At the PBEsol level, Hf2N (dihafnium nitride) (space group #136) ((001)-plane biaxial strain: +2.25%, cell clamped out of plane) shows an average DOS within approximately ±0.2 eV of the Fermi level of 0.424 states/eV per atom and an avg. in-plane stress (+ = tension) of 10.01 GPa.

According to r2SCAN, rock salt titanium monocarbide has an average volume per atom of 10.2 Å^3/atom. In the lab, it shows a volume of 10.13 Å³/atom (diffraction).

At the PBEsol level, ZnCdO2 (space group #156) shows an average volume per atom of 13.9 Å^3/atom.

According to PBE, RuNiSi4 (space group R-3m) has a formation energy from the elements of -0.32 eV per atom.

According to LDA (VWN), CsCl-type AlIr (remark: doubtful) has an average DOS within approximately ±0.2 eV of the Fermi level of 0.245 states/eV per atom.

According to EAM (force field), Cu3Ag2Pt (space group #99) (remark: doubtful: it relaxed to a cell whose proportions differ from the given one's by over 8%; without LO-TO splitting) has a highest optical phonon frequency at Γ of 241 cm^-1.

According to PBE+U, Cr5Ca6O15 (space group #1) has a formation energy from the elements of -2.70 eV per atom.

According to optB88-vdW, a nanosheet of PbI2 (lead(II) iodide) has a CBM depth below vacuum of 4.04 eV.

According to r2SCAN, Al3PtRu4Ti2 (space group #160) (+1.5% [0001] uniaxial strain) has an average transverse strain of -0.408 %.

At the r2SCAN level, Al10MoW (space group #149) (8 GPa) shows an average DOS within approximately ±0.4 eV of the Fermi level of 0.166 states/eV per atom.

According to PBE, Cu3Al5 (space group Pm) (-1% uniaxial strain along [100]) has a distance from aluminum to the furthest atom in its first coordination sphere of 2.963 Å and an average transverse strain of 0.304 %.

According to rev-vdW-DF2, Ge4STe3 (space group #6) (ε_biax = +1.5% in the (001) plane) has a perpendicular strain ε⊥ along the (001) normal of -0.093 %.

At the PBE level, GeSc2Se2Te2 (space group I-4m2) (+0.75% uniaxial strain along [100]) shows a computed band gap Eg of 0.17 eV.

At the PBE+D3(BJ) level, Zn2Mg3Se5 (space group #71) shows a computed minimum vertical band gap of 0.688 eV.

At the r2SCAN level, SnGe (space group #156) (ε_biax = -2% in the (0001) plane) shows a perpendicular strain ε⊥ along the (0001) normal of 0.740 %.

According to SevenNet-l3i5 (machine-learned potential), AlGaAsSb (space group #160) has a shear modulus (VRH average) of 24.53 GPa, a modulus of elasticity (Hill average) of 63.66 GPa, a single-crystal elastic constant C11 of 88.92 GPa, a single-crystal elastic constant C12 of 36.83 GPa, a single-crystal elastic constant C13 of 31.58 GPa and a single-crystal elastic constant C33 of 94.21 GPa.

According to SevenNet-l3i5 (machine-learned potential), ZrNbTi2O8 (space group C222) (remark: without LO-TO splitting) has a highest optical phonon frequency at Γ of 740 cm^-1.

According to PBE, Ru4NbMoTi2 (space group #47) (ε_biax = -1.2% in the (100) plane) has an a of 3.072 Å, a b-axis length of 5.996 Å, a c-axis lattice parameter of 6.425 Å, a density of 9.664 g/cm^3, an average nearest-neighbor distance of 2.649 Å and a minimum first-shell coordination distance d_min of Nb of 2.749 Å.

At the vdW-DF-cx level, Mg6SiSnGe (space group Imm2) shows an average volume per atom of 23.0 Å^3/atom.

At the PBEsol level, Ni (nickel) shows a single-crystal elastic constant C12 of 183.1 GPa, a single-crystal elastic constant C44 of 148.9 GPa and a maximum site-projected spin moment of 0.653 Bohr magnetons. When it is measured, the C12 is 150 GPa (fcc, single crystal), the C44 is 124.7 GPa (fcc) and the ordered moment is 0.6 μB (for Ni, reduced to saturation at 0 K).

According to GLLB-SC, MoWO6 (space group #6) (-1.2% [010] uniaxial strain) has a computed band gap Eg of 3.08 eV.

According to r2SCAN, CuAl (space group #123) has an average DOS within approximately ±0.2 eV of the Fermi level of 0.289 states/eV per atom.

At the PBE level, Cu3AuOS (space group #160) (remark: doubtful) shows an average volume per atom of 17.6 Å^3/atom.

According to TPSS, VHfS4 (space group #115) has a magnetization M of 0.17 μ_B/atom.